| crystal | symmetry | case | method | remark | result | observed |
|---|---|---|---|---|---|---|
| Ta1 V1 (100) | Cmmm, orthorhombic | thickness t = 9.6 Å | MACE-MPA-0 (machine-learned potential) | - | surface formation energy 2.51 J/m² | - |
| Cu5 Pd1 (100) | C2/m, monoclinic | thickness t = 6.3 Å | GGA-PBEsol | doubtful: it includes the strain energy of another functional's geometry | surface formation energy 1.74 J/m² | - |
| LiCuBi2O6 | R32 | - | GGA-PBE | - | ΔHf -0.94 eV per atom | - |
| MgW | Cmmm | Cd substituting for Mg, under -1% of biaxial strain in the (010) plane, 1 in 18 | PET-OMat-S (machine-learned potential) | - | substitution energy E_sub 0.21 eV | - |
| TlSe-type TlInSe2 | - | - | HSE06@PBE | - | calculated band gap 1.21 eV | band gap 1.12 eV (thermal gap from electrical transport) |
| O6 Si2 Ti1 | C222, orthorhombic | N substituting for O (next to 2 Si), doped with 16.7% nitrogen | GGA-PBEsol | - | M_tot per cell 1 μ_B; maximum atom-resolved spin moment 0.481 μ_B | - |
| MoAl5 | P-1 | Cd substituting for Al (next to 9 Al and 3 Mo), 1 in 30 | r2SCAN+D3(BJ)-ATM | - | D(E) averaged from about 0.4 eV below to about 0.4 eV above EF 0.204 states/eV per atom | - |
| C3 Ti2 Zr1 | P-3m1, trigonal | neutral Zr vacancy, 24 atoms per supercell, pure elements as reference | r2SCAN meta-GGA | - | defect formation energy 8.97 eV | - |